Computed values

Formula  Space group  Case  Functional  Remark  Result  measured
Hf3TaNb2Au2  I4mm  -  DFT (PBEsol)  -  DOS near EF (about ±0.4 eV) 0.915 states/eV per atom; G_VRH 49.75 GPa; VRH-averaged elastic modulus E 135.3 GPa; maximum zone-centre phonon frequency ω_max of the modelled cell 199.2 cm^-1; ΔH_mix relative to Ta2NbAu (P4/mmm) and Hf2NbAu (P4/mmm) -1.479 meV atom⁻¹; Poisson's ratio (Hill) 0.360  -
Si3C  R3m  at 2.5 GPa  vdW-DF2  -  DOS near EF (about ±0.2 eV) 0.082 states/eV per atom  -
MoSnO4  P213  (001) biaxial strain, ε = -1.5%  DFT (PBEsol)  without LO-TO splitting  highest phonon wavenumber at q = 0 (without LO–TO splitting) 915 cm^-1  MoSnO4 (P213): highest zone-centre phonon = 911 cm⁻¹ (nanostructure, Raman)
FeCoGa2  C2/m  -  hybrid DFT (HSE06)  doubtful: it relaxed to a cell whose proportions differ from the given one's by over 8%  DOS near EF (about ±0.4 eV) 0.265 states/eV per atom; spin polarization ratio near the Fermi energy -28.63 %; largest single-site spin moment (m_max) 2.786 Bohr magnetons  -
InGa3P3Sb  Pm  -  BEEF-vdW  -  G_VRH 35.51 GPa; VRH-averaged elastic modulus E 88.43 GPa; Poisson's ratio (Hill) 0.245; HV (empirical estimate) 5.362 GPa; isotropic aggregate VP 4.824 km s⁻¹; polycrystalline shear wave velocity 2.803 km s⁻¹  -
CdAg2SnTe4  I-42m  -  DFT (r2SCAN)  -  average volume per atom 34.0 Å^3/atom  -
Au2AgIn2Sn  P-4m2  -2.25% biaxial strain in the (001) plane, other dimensions held  hybrid DFT (HSE06)  -  lowest optical-branch frequency at the BZ center (negative for an imaginary mode) 41.57 cm^-1  -
ordered In0.5Al0.5Sb  R3m  -  DFT (r2SCAN)  without LO-TO splitting  highest phonon wavenumber at q = 0 (without LO–TO splitting) 319 cm^-1  -